DFT results

- DyRh4In3 (Im-3m): the Hubbard-I limit (on PBEsol, with multiplets scaled to measurement) f ion's valence in the Hubbard-I limit 3, energy to bring an electron from the filled bands into the f shell, in the Hubbard-I limit 2.8 eV
- tetragonal NpGa6 (P4/nbm): the Hubbard-I limit (on PBEsol, with multiplets scaled as the lanthanides' are) f ion's valence in the Hubbard-I limit 3, energy to bring an electron from the filled bands into the f shell, in the Hubbard-I limit 3.2 eV
- tetragonal Eu2WO2N2 (I4/mmm): the Hubbard-I limit (on PBEsol, with multiplets scaled to measurement) f ion's valence in the Hubbard-I limit 2
- EuPt2Al2 (I4/mmm): the Hubbard-I limit (on PBEsol, with multiplets scaled to measurement) f ion's valence in the Hubbard-I limit 2
- orthorhombic RbYbI3 (Pnma): the Hubbard-I limit (on PBEsol, with multiplets scaled to measurement) f ion's valence in the Hubbard-I limit 2